Calculations on Ca2TiPbO6 (P4/mmm, #123) with SevenNet-0 (machine-learned potential) (remark: without LO-TO splitting) yield a highest zone-center phonon of 795 cm⁻¹.

With PBE, we obtain for NiAg2Al3 (P4/mmm, #123) (+1.5% biaxial strain in the (001) plane, other dimensions held) a mean distance to the nearest neighbour of 2.687 Å, a shortest distance from Al to its first shell of neighbours of 2.530 Å and a longest distance from Al to its first shell of neighbours of 2.998 Å.

Calculations on Sc5InN6 (P2/m, #10) (-1% uniaxial strain along [010]) with PBEsol0 yield a computed band gap of 2.19 eV.

Calculations on wurtzite CuCl (P6_3mc, #186) (+2% uniaxial strain along [1-100]) with PBE (remark: without LO-TO splitting) yield a highest zone-center phonon of 244 cm⁻¹. Measurements on unstrained CuCl (F-43m) find a highest zone-centre phonon of 173 cm⁻¹ (single crystal, 80 K, Raman).

With rigid-ion Morse (force field), we obtain for high quartz (SiO2) (-1% biaxial strain in the (10-10) plane) an energy relative to the unstrained cell of 1.865 meV/atom and a mean in-plane stress, positive in tension of -2.169 GPa.

With PBE, we obtain for InAu3O2 (Cmme) (remark: doubtful: it includes the strain energy of another functional's geometry) a formation energy of -0.09 eV per atom.

Calculations on ordered MnSe0.5Te0.5 (C222, #21) with PBEsol yield a magnetic moment of 0.00 μB per atom.

With PBE+D4, we obtain for a freestanding sheet of InTe (on the lattice of InSe) an electron effective mass of 0.34 electron masses.